| Crystal | Space group | System | Functional | Remark | Result | lab value |
|---|---|---|---|---|---|---|
| BaPt4In | F-43m | neutral point defect V_{Ba}, 24-atom supercell, referenced to the pure elements | r2SCAN+SOC | - | E_f 1.8 eV | - |
| BaO2 | Immm | - | PBEsol | - | V/N 18 Å3/atom | BaO2 (I4/mmm): volume = 16.52 Å³/atom (diffraction) |
| Nb2FePtSn2 | I-42d | neutral point defect V_{Nb}, 24 atoms per supercell | vdW-DF-cx | doubtful: the moment doesn't fit the electron count, so bands are partly filled on this k-mesh | net spin magnetisation per cell 4.569 μ_B; largest local magnetic moment (spin contribution) 1.539 μ_B | - |
| RbSnCl3 | P21/m | (001) face, t_film = 7.8 Å | OFR2 | - | surface energy 0.1 J/m2 | - |
| Al2B4PAs5 | Cm | neutral point defect V_{Al} (next to 2 As and 2 P), 36 atoms per supercell | HSE06 | doubtful | net spin magnetisation per cell 0.000 μ_B; largest local magnetic moment (spin contribution) 0.000 μ_B | - |
| Ti2Pd2Ag | P4/mbm | (100) face, t_film = 3.7 Å | optB88-vdW | - | workfunction 4.4 eV | - |
| Mg2Zn3Se2Te3 | R3m | (11-20) face, t_film = 6.4 Å | HISS+SOC | doubtful: it includes the strain energy of another functional's geometry | surface energy 0.4 J/m2 | - |
| Fe4Co3Pd | I4/mmm | point defect Rh_{Co} (next to 4 Co and 8 Fe), 1 in every 12 substituted | r2SCAN | - | ΔE_sub 0.0 eV | - |
| skutterudite LaRu4As12 | - | - | rev-vdW-DF2 | - | density of states within about 0.4 eV of the Fermi energy 0.415 states/eV per atom | - |
| KAg3ZrSe4 | P-43m | - | PBEsol | - | modulus of rigidity (Hill average) 3.40 GPa; Young's modulus (Voigt–Reuss–Hill average) 9.89 GPa; c11 54.10 GPa; c12 25.55 GPa | - |
| La2AgF8 | C2/m | (010) face, t_film = 11.3 Å | WC | doubtful: it includes the strain energy of another functional's geometry | surface energy 0.5 J/m2 | - |
| Rb2AgFeF6 | Fm-3m | - | WC | not the ground state | largest local magnetic moment (spin contribution) 4.029 μ_B | - |
| MgVO3 | Cmcm | (110) face, t_film = 4.7 Å | r2SCAN | - | calculated band-gap energy 2.0 eV | - |
| FeWO4Cl | P4/nmm | - | HSE06 | not the ground state | calculated maximum bandgap in the neighbourhood of the Fermi energy 3.274 eV; calculated HOMO-LUMO energy gap ΔE_HL 3.274 eV; largest local magnetic moment (spin contribution) 4.112 μ_B | - |
| AgCu5 | P4/mmm | - | HISS | - | density of states within about 0.4 eV of the Fermi energy 0.224 states/eV per atom | - |
| Ti3TaCo8 | P-4m2 | Fe substituting for Co (site 1 of 2), 6.25% Fe | SOGGA11 | doubtful | net spin magnetisation per cell 0.786 μ_B | - |